First-principles data

## Al2Ag3PdZr2 (No. 156)
DFT-PBEsol results
volume per atom: 18 Å^3/atom

## Ca3Mg2Cu2As4 (P-3m1)
SevenNet-l3i5 (machine-learned potential) results
volume per atom: 22 Å^3/atom

## TiCdN2 (No. 122)
DFT-PBEsol results
volume per atom: 14 Å^3/atom

## MnCs2F5 (No. 123), +1% equibiaxial strain in (001)
DFT (LDA) results
remark: not the ground state
volume per atom: 20 Å^3/atom

## Ca3La6BC2Pb3 (No. 12)
DFT-PBEsol results
volume per atom: 27 Å^3/atom

## CdLuCsS3 (No. 63)
SCAN results
volume per atom: 28 Å^3/atom

## As4SeO7 (No. 2)
MACE-MPA-0+D3(BJ) (machine-learned potential) results
volume per atom: 17 Å^3/atom

## BiAgSrBa (No. 216)
r2SCAN0 results
volume per atom: 35 Å^3/atom

## PtNi2Ti (No. 123), +3% equibiaxial strain in (001)
EAM (force field) results
remark: doubtful: it relaxed to a cell whose proportions differ from the given one's by over 8%
volume per atom: 13 Å^3/atom

## Hf4Pt3Co (Pm)
r2SCAN+rVV10 results
volume per atom: 18 Å^3/atom

## AlTiB4 (No. 191), -3% equibiaxial strain in (11-20)
DFT-PBEsol results
volume per atom: 8 Å^3/atom

## Al5Mo (No. 167)
DFT-HSE06 results
volume per atom: 15 Å^3/atom
lab value: volume = 15.47 Å³/atom (diffraction)

## GdBaS2 (No. 166), -1.2% equibiaxial strain in (0001)
PET-OMat-S (machine-learned potential) results
volume per atom: 27 Å^3/atom

## TiAlO3 (Pnma), +3% uniaxial strain along [010]
SevenNet-0 (machine-learned potential) results
volume per atom: 9 Å^3/atom

## CdIr2Sc (No. 225)
SCAN results
volume per atom: 16 Å^3/atom

## Zn3Cd4MgS8 (No. 156), uniaxially strained by +0.8% along [0001]
DFT-r2SCAN results
volume per atom: 23 Å^3/atom

## rutile VO2, uniaxially strained by -1.2% along [110]
DFT-PBEsol results
volume per atom: 10 Å^3/atom
lab value: unstrained VO2 (P42/mnm): volume = 9.77 Å³/atom (diffraction)

## V3C (No. 59)
GFN1-xTB (tight binding) results
volume per atom: 12 Å^3/atom

## PbPt10Ge (No. 47)
HISS results
volume per atom: 16 Å^3/atom

## Pt4La2Mg3Ca (No. 21)
N12 results
volume per atom: 22 Å^3/atom

## AlWO4 (No. 65)
DFT-PBEsol results
volume per atom: 10 Å^3/atom
lab value: AlWO4 (C2/m): volume = 9.78 Å³/atom (diffraction)

## AlFe2Cr (No. 216)
DFT (LDA) results
remark: doubtful
volume per atom: 11 Å^3/atom

## Sc3S2 (No. 166), -4.5% equibiaxial strain in (10-10)
DFT-PBEsol results
volume per atom: 18 Å^3/atom

## HfS3 (P21/m)
r2SCAN+D3(BJ) results
volume per atom: 20 Å^3/atom